With PBEsol, we obtain for WRu$_{2}$IrO$_{8}$ in Imm2 (under 10 GPa pressure) an electronic density of states near the Fermi level (within about 0.4 eV) of 0.389 states/eV per atom.
With PBE, we obtain for PtIn2 in I4/mcm (on the lattice of PtTl2) a theoretical band gap of 0.00 eV.
Calculations on Fe2CoPdNi4 in Pmmm (-0.75% uniaxial strain along [010]) with PET-OMat-S (machine-learned potential) yield a ΔE vs. the undeformed cell of 0.305 meV per atom and a uniaxial stress (tension positive) of -1.134 GPa.
With PET-OMAD-S (machine-learned potential), we obtain for TiGeSi$_{2}$N$_{4}$O$_{2}$ in P1 (under uniaxial strain of +2% in the [010] direction) a volume per atom of 13.6 Å^3/atom.
Calculations on Cd$_{4}$S$_{3}$Se in P$\bar{4}$3m with GLLB-SC yield a hole effective mass (harmonic mean over directions) of 0.340 m_e.
With PBE+D3(BJ), we obtain for CdHgBr$_{4}$ in C2/m an effective mass of electrons of 0.29 m_e.
With PBE+U, we obtain for CsLaVO$_{4}$ in P4/nmm an E$_{f}$ of -2.90 eV atom⁻¹.
With r2SCAN, we obtain for TaPV$_{2}$O$_{10}$ in Pm (remark: doubtful) an effective mass of electrons of 4.93 m_e.
Experiment gives VN (Fm-3m) a Debye temperature of 420 K (B1, calorimetric, computed per mole of metal atoms, not per mole of all atoms, low-temperature specific heat). With PBEsol, we obtain for cubic VN a polycrystalline longitudinal sound velocity of 9.502 km s⁻¹, a transverse elastic wave velocity in the polycrystal of 5.208 km s⁻¹ and an elastic Debye temperature θ$_{D}$ of 848.2 K.
Calculations on BiSbSe2Te in R3m (+1.2% biaxial strain in the (0001) plane) with PET-OMAD-S+D3(BJ) (machine-learned potential) yield a frequency of the lowest Γ-point optical mode (negative values denote imaginary frequencies) of 53.94 cm-1.
Calculations on Al$_{3}$PAs$_{2}$ in P3m1 with HSE06 yield a theoretical band gap of 2.14 eV.
In the lab, Bi (R-3m) shows a volume of 35.38 Å³/atom (diffraction). Calculations on Bi in Fm$\bar{3}$m with PBE yield a volume per atom of 31.8 Å^3/atom.
Calculations on Ag$_{6}$ZnAl in P4/mmm (with the lattice vectors of Ag$_{6}$ZnIn) with PBE (remark: doubtful: the k-mesh, or the interpolation on it, may be too coarse) yield an electronic density of states near the Fermi level (within about 0.2 eV) of 0.317 states/eV per atom.
With PBEsol, we obtain for face-centered cubic Ag (remark: doubtful) an electronic density of states near the Fermi level (within about 0.2 eV) of 0.263 states/eV per atom.
In the lab, GaP (wurtzite, P63mc) shows a band gap of 2.13 eV (nanostructure, 4 K). With GW (G0W0 from PBEsol), we obtain for wurtzite GaP (under uniaxial strain of +2.4% in the [11$\bar{2}$0] direction) a theoretical E$_{g}$^dir of 1.724 eV.
Calculations on MgAg in Pm$\bar{3}$m with vdW-DF-cx yield an electronic density of states near the Fermi level (within about 0.2 eV) of 0.276 states/eV per atom and a Fermi-surface average of v$_{F}$ of 13.37 10⁵ m/s.
With PBE, we obtain for CoFe in Pm$\bar{3}$m (remark: without LO-TO splitting) a highest Γ-point phonon frequency of 245 cm-1.
Calculations on TiWN$_{2}$ in P$\bar{6}$ with r2SCAN yield an electronic density of states near the Fermi level (within about 0.4 eV) of 0.148 states/eV per atom.
With PBEsol, we obtain for VNbC$_{2}$ in Fd$\bar{3}$m an electronic density of states near the Fermi level (within about 0.4 eV) of 0.465 states/eV per atom.
Calculations on In$_{4}$PAsSb$_{2}$ in Cm (biaxially strained by +3% in the (001) plane) with PBEsol yield an a of 15.15 Å, a b lattice parameter of 4.552 Å, a c-axis length of 7.483 Å, a ρ$_{calc}$ of 5.318 g/cm³, a mean distance to the closest neighbouring atom of 2.672 Å and a smallest first-neighbour distance of indium of 2.582 Å.
Calculations on SnSi$_{2}$Ge$_{3}$ in Cc with r2SCAN yield an E$_{f}$ of 0.04 eV atom⁻¹.
Calculations on ScYAl$_{2}$N$_{4}$ in P2/m with HSE06 yield a theoretical band gap of 1.75 eV.
With HSE06@PBE, we obtain for CuAu-ordered GaAlN$_{2}$ in P$\bar{4}$m2 (strained +3% in shear between [110] and [001]) a theoretical E$_{g}$^dir of 4.110 eV.
With GLLB-SC, we obtain for trigonal Al$_{2}$GaInN$_{4}$ in P3m1, no. 156 a theoretical E$_{g}$^dir of 2.273 eV.
With PBEsol, we obtain for PbSrZrSnO6 in F-43m a theoretical E$_{g}$^dir of 3.212 eV.
With Tersoff (force field), we obtain for SiGe in Imm2 (under uniaxial strain of +1.6% in the [100] direction) a ΔE vs. the undeformed cell of 2.437 meV per atom and a uniaxial stress (tension positive) of 2.302 GPa.
Calculations on Li$_{2}$MnFeO$_{4}$ in I$\bar{4}$m2 (under uniaxial strain of -2% in the [110] direction) with PBE yield a uniaxial stress (tension positive) of -4.590 GPa.
Calculations on KEu$_{2}$GaP$_{2}$ in Ibam with PBE+U yield an E$_{f}$ of -0.54 eV atom⁻¹.
Calculations on Si$_{5}$C$_{4}$Ge in P3m1 (under 16 GPa pressure) with MACE-MPA-0 (machine-learned potential) yield a volume per atom of 11.2 Å^3/atom.
When unstrained CrB2 (P6/mmm) is measured, the Poisson's ratio is 0.207 (300 K, Hill average of measured elastic constants) and the Debye temperature is 545 K (calorimetric, low-temperature specific heat). With PBEsol, we obtain for CrB2 in P63/mmc (on the lattice of WB2) an elastic stiffness constant C$_{33}$ of 333.9 GPa, an elastic stiffness constant C$_{44}$ of 132.8 GPa, a Poisson's ratio from the Hill-averaged bulk and shear moduli of 0.088, a polycrystalline longitudinal sound velocity of 8.777 km s⁻¹, a transverse elastic wave velocity in the polycrystal of 5.899 km s⁻¹ and an elastic Debye temperature θ$_{D}$ of 920.2 K.
With PBE, we obtain for Ti$_{2}$Nb$_{3}$CrN$_{6}$ in P3m1 (under uniaxial strain of +2% in the [11$\bar{2}$0] direction) an electronic density of states near the Fermi level (within about 0.4 eV) of 0.431 states/eV per atom, a spin polarization around the Fermi energy of -2.54 % and a maximum local spin moment of 2.114 μB.
With HSE06, we obtain for Pb$_{3}$SnS$_{4}$ in P4/mmm a theoretical E$_{g}$^dir of 0.209 eV.